Calculated properties

WMo<sub>3</sub>Te<sub>8</sub> in P-6m2
functional: DFT-LDA
calculated largest eigenvalue gap in the neighborhood of the Fermi level: 0.700 eV
calculated energy gap between occupied and unoccupied states: 0.700 eV

In<sub>2</sub>GaAlN<sub>4</sub> in P3m1, neutral indium-on-gallium antisite defect (InGa), supercell of 32 atoms
functional: HSE06@PBE
calculated largest eigenvalue gap in the neighborhood of the Fermi level: 1.435 eV
calculated energy gap between occupied and unoccupied states: 1.435 eV

KSbSe<sub>2</sub> in P2/c, tellurium at the selenium position (TeSe) (site 2 of 2), substituted fraction x = 1/16
functional: B3LYP
calculated largest eigenvalue gap in the neighborhood of the Fermi level: 2.269 eV
calculated energy gap between occupied and unoccupied states: 2.269 eV

GeSi2N4 in P21/m
functional: DFT (PBE)
calculated largest eigenvalue gap in the neighborhood of the Fermi level: 3.741 eV
calculated energy gap between occupied and unoccupied states: 3.741 eV

TiSi<sub>5</sub>C<sub>6</sub> in P3m1
functional: PBE0
calculated largest eigenvalue gap in the neighborhood of the Fermi level: 2.295 eV
calculated energy gap between occupied and unoccupied states: 2.295 eV

MgCdZn4O6 in Pmm2, neutral O vacancy (next to 1 Mg and 3 Zn), 24-atom cell
functional: PBEsol+D3(BJ)
calculated largest eigenvalue gap in the neighborhood of the Fermi level: 0.827 eV
calculated energy gap between occupied and unoccupied states: 0.827 eV

GeSi<sub>3</sub> in P-6m2
functional: LAK
calculated largest eigenvalue gap in the neighborhood of the Fermi level: 0.929 eV
calculated energy gap between occupied and unoccupied states: 0.929 eV

Y<sub>3</sub>ScO<sub>6</sub> in P3m1, chlorine at the oxygen position (ClO) (next to 4 Y), substituted fraction x = 1/18
functional: DFT (PBEsol)
calculated largest eigenvalue gap in the neighborhood of the Fermi level: 3.345 eV
calculated energy gap between occupied and unoccupied states: 0.000 eV

In<sub>2</sub>AlGaO<sub>6</sub> in R3, neutral gallium-on-indium antisite defect (GaIn) (site 1 of 2), supercell of 40 atoms
functional: HSE06@PBE
calculated largest eigenvalue gap in the neighborhood of the Fermi level: 3.294 eV
calculated energy gap between occupied and unoccupied states: 3.294 eV

Ge7Si5 in P3m1
functional: DFT (PBE)
calculated largest eigenvalue gap in the neighborhood of the Fermi level: 0.517 eV
calculated energy gap between occupied and unoccupied states: 0.517 eV

BeCd4Zn3Te8 in Pm, Ga substituting for Zn (site 1 of 3), 1 in 6
functional: DFT-LDA
calculated largest eigenvalue gap in the neighborhood of the Fermi level: 0.351 eV
calculated energy gap between occupied and unoccupied states: 0.000 eV

YVO4 in I41/amd, neutral V-on-Y antisite, 36-atom cell
functional: DFT (PBEsol)
calculated largest eigenvalue gap in the neighborhood of the Fermi level: 1.676 eV
calculated energy gap between occupied and unoccupied states: 0.634 eV
lab value: undoped YVO4 (I41/amd): band gap 3.8 eV

stishovite (SiO2) in P42/mnm, neutral F interstitial, 24-atom cell
functional: DFT (PBE)
calculated largest eigenvalue gap in the neighborhood of the Fermi level: 3.412 eV
calculated energy gap between occupied and unoccupied states: 1.267 eV
lab value: undoped SiO2 (P42/mnm): optical gap 8.75 eV (single crystal, 290 K, optical absorption threshold)

Sc<sub>5</sub>InN<sub>6</sub> in P2/m, oxygen at the nitrogen position (ON) (site 1 of 4), substituted fraction x = 1/12
functional: r2SCAN meta-GGA
calculated largest eigenvalue gap in the neighborhood of the Fermi level: 1.035 eV
calculated energy gap between occupied and unoccupied states: 0.000 eV

ScGe<sub>2</sub>SbTe<sub>5</sub> in P3m1, bismuth at the tellurium position (BiTe) (next to 3 Sc), substituted fraction x = 1/20
functional: r2SCAN meta-GGA
calculated largest eigenvalue gap in the neighborhood of the Fermi level: 0.226 eV
calculated energy gap between occupied and unoccupied states: 0.000 eV

HfSiC<sub>2</sub> in P3m1
functional: HSE06 hybrid DFT
calculated largest eigenvalue gap in the neighborhood of the Fermi level: 1.529 eV
calculated energy gap between occupied and unoccupied states: 1.529 eV

Sb<sub>4</sub>SeTe<sub>5</sub> in P1
functional: HSE06@PBE
calculated largest eigenvalue gap in the neighborhood of the Fermi level: 0.584 eV
calculated energy gap between occupied and unoccupied states: 0.584 eV

LiGeNbO5 in Pnma
functional: PBE0@PBE
calculated largest eigenvalue gap in the neighborhood of the Fermi level: 6.257 eV
calculated energy gap between occupied and unoccupied states: 6.257 eV

GaAl<sub>2</sub>N<sub>3</sub> in P6<sub>3</sub>mc
functional: RPBE+D3
calculated largest eigenvalue gap in the neighborhood of the Fermi level: 3.145 eV
calculated energy gap between occupied and unoccupied states: 3.145 eV
lab value: GaAl2N3 (alloy, P63mc): band gap 4.87 eV (film, optical transmittance and reflectance)

Cd<sub>3</sub>Zn<sub>5</sub>S<sub>4</sub>Se<sub>4</sub> in P1, neutral zinc-on-cadmium antisite defect (ZnCd) (site 1 of 3), supercell of 32 atoms
functional: PBE0@PBE
calculated largest eigenvalue gap in the neighborhood of the Fermi level: 2.959 eV
calculated energy gap between occupied and unoccupied states: 2.959 eV

HgZn3S2Se2 in Cm, Al substituting for Zn (next to 2 S and 2 Se), 8.33% Al
functional: WC
calculated largest eigenvalue gap in the neighborhood of the Fermi level: 0.785 eV
calculated energy gap between occupied and unoccupied states: 0.000 eV

IGZO in R3m
functional: RPBE
calculated largest eigenvalue gap in the neighborhood of the Fermi level: 1.181 eV
calculated energy gap between occupied and unoccupied states: 1.181 eV
lab value: InGaZnO4 (R-3m): band gap 3.5 eV (single crystal)

SnSiO<sub>4</sub> in I-4, fluorine at the oxygen position (FO), 12.5% F substitution
functional: DFT (PBEsol)
calculated largest eigenvalue gap in the neighborhood of the Fermi level: 1.520 eV
calculated energy gap between occupied and unoccupied states: 0.364 eV

In<sub>4</sub>P<sub>2</sub>AsSb in Pmm2
functional: HSE06 hybrid DFT
remark: doubtful: the step to a band edge, which was taken from another method's bands, may not hold here
calculated largest eigenvalue gap in the neighborhood of the Fermi level: 0.311 eV
calculated energy gap between occupied and unoccupied states: 0.311 eV

CdHg2Zn2Te5 in Cm, neutral Te vacancy (next to 2 Hg and 2 Zn), 30-atom cell
functional: PBE0
calculated largest eigenvalue gap in the neighborhood of the Fermi level: 2.467 eV
calculated energy gap between occupied and unoccupied states: 2.467 eV

SnSi<sub>3</sub>O<sub>8</sub> in Pmmm
functional: PBE+D3(BJ)
calculated largest eigenvalue gap in the neighborhood of the Fermi level: 3.111 eV
calculated energy gap between occupied and unoccupied states: 3.111 eV

α-B2O3 in P3121, neutral B interstitial, 45-atom cell
functional: HSE06@PBE
remark: doubtful
calculated largest eigenvalue gap in the neighborhood of the Fermi level: 2.319 eV
lab value: undoped B2O3 (α, hexagonal, P3121): band gap 9.0 eV

Al<sub>4</sub>SeS<sub>3</sub> in P3m1
functional: HSE06 hybrid DFT
calculated largest eigenvalue gap in the neighborhood of the Fermi level: 2.030 eV
calculated energy gap between occupied and unoccupied states: 2.030 eV

Na<sub>3</sub>Cu<sub>5</sub>O<sub>4</sub> in Cm, neutral copper-on-sodium antisite defect (CuNa) (10-fold site), supercell of 24 atoms
functional: DFT (PBEsol)
calculated largest eigenvalue gap in the neighborhood of the Fermi level: 0.646 eV
calculated energy gap between occupied and unoccupied states: 0.646 eV

Al<sub>2</sub>PAs in P3m1
functional: AM05
calculated largest eigenvalue gap in the neighborhood of the Fermi level: 1.263 eV
calculated energy gap between occupied and unoccupied states: 1.263 eV

GeSiO<sub>4</sub> in I-4
functional: r2SCAN meta-GGA
calculated largest eigenvalue gap in the neighborhood of the Fermi level: 5.298 eV
calculated energy gap between occupied and unoccupied states: 5.298 eV

molybdenum trioxide, two-dimensional (2D) nanosheet
functional: HSEsol
calculated largest eigenvalue gap in the neighborhood of the Fermi level: 3.186 eV
calculated energy gap between occupied and unoccupied states: 3.186 eV